Computed values

Q: What does GW (G0W0 from PBE) give for rock-salt CaO (Fm-3m)?
A: The calculated smallest direct gap is 6.354 eV.
Experiment gives it a smallest direct gap of 7.08 eV (assigned to Γ though others put the least direct gap at X, at an unstated temperature).

Q: What does r²SCAN give for Ti2Sn3O10 (Cmmm)?
A: The calculated smallest direct gap is 2.099 eV.

Q: What does optB88-vdW give for HfZrSnS6 (P3m1) (+2% equibiaxial strain in (0001), other strain components zero)?
A: The calculated smallest direct gap is 1.321 eV.

Q: What does GGA-PBE give for Mg3ZnO4 (P4/mmm)?
A: The calculated smallest direct gap is 3.925 eV.